When Sc3Rh2Au intermetallic [P-3m1] is calculated with PET-OMAD-S (machine-learned potential), the mean atomic volume is 17.0 Å³ per atom.

In experiments on CdTe (F-43m) at ambient pressure, the volume is 34.01 Å³/atom (diffraction). We ran r2SCAN on zinc-blende cadmium telluride [F-43m] (at 4.5 gigapascals) and found that its mean atomic volume is 32.2 Å³ per atom.

Measurements on unstrained ScAs (Fm-3m) find a volume of 20.39 Å³/atom (diffraction). When rock-salt ScAs [Fm-3m] (-2% biaxial strain in the (001) plane) is calculated with PBE, the mean atomic volume is 19.9 Å³ per atom.

When AuAl2 (Fm-3m) is measured, the volume is 18.00 Å³/atom (diffraction). When purple plague (AuAl2) [Fm-3m] is calculated with PET-OMAD-S (machine-learned potential), the mean atomic volume is 18.0 Å³ per atom.